Simulation summary

At the r2SCAN level, MgCo₂O₄ [#59] (biaxially strained by -1.2% in the (100) plane) shows a mean electron effective mass of 1.17 m_e. At the PBEsol level, In₂GaAlO₆ [#146] (-2.25% axial strain in the [1-100] direction) shows a volume of 10.6 Å³/atom. According to PBEsol, SrPbZr₂O₆ [#121] (+2% axial strain in the [100] direction) has an energy relative to the unstrained cell of 3.008 meV/atom and a uniaxial stress, positive in tension of 3.690 GPa. According to PBEsol, CuMn4FeS8 [F-43m] has a density of states within about 0.4 eV of the Fermi level of 0.658 states/eV per atom, a spin polarisation near the Fermi level of -5.36 % and a largest spin moment on one atom of 2.398 μB. At the HSE06@PBE level, CdZnS₂ [#115] (+2.25% biaxial strain in (001), no Poisson relaxation) shows a computed smallest direct gap of 2.380 eV. As measured, SiC (R3m) has a volume of 10.36 Å³/atom (diffraction). At the PET-OMAD-S (machine-learned potential) level, SiC [#187] shows a volume of 8.9 Å³/atom. According to PET-OMat-S (machine-learned potential), HfAl₂ [#227] has a shear modulus (Hill average) of 84.29 GPa, a Young's modulus (Hill average) of 204.7 GPa, an elastic constant C11 of 245.8 GPa, an elastic constant C12 of 56.14 GPa, an elastic constant C44 of 77.90 GPa and a Poisson's ratio (Hill average) of 0.214. At the WC+SOC level, Pt₈In₂Te [#123] (biaxially strained by -4.5% in the (001) plane) shows a density of states within about 0.4 eV of the Fermi level of 0.491 states/eV per atom. According to PBEsol, Zn₃SeTe₂ [#119] (-1.2% axial strain in the [001] direction) has a volume of 25.9 Å³/atom. As measured, Zn0.6Mg0.4O (alloy, wurtzite, P63mc) has an optical gap of 4.35 eV (film, 298 K, approximate, excitonic absorption edge, barrier layers, optical transmittance). At the HSE06@PBE level, Mg₂Zn₃O₅ [#44] shows a computed smallest direct gap of 3.229 eV. At the GFN1-xTB (tight binding) level, Ge₃Si [#156] (biaxially strained by -0.75% in the (0001) plane) shows a lowest optical phonon at the zone centre (negative if imaginary) of 41.97 cm⁻¹. At the PBE level, Sn₃Si [#160] shows a density of 4.952 g/cm³, a mean distance to the nearest neighbour of 2.693 Å, a lattice constant a of 4.491 Å, a lattice constant c of 22.13 Å and a mean distance from the Sn site to its 4 nearest neighbours of 2.780 Å.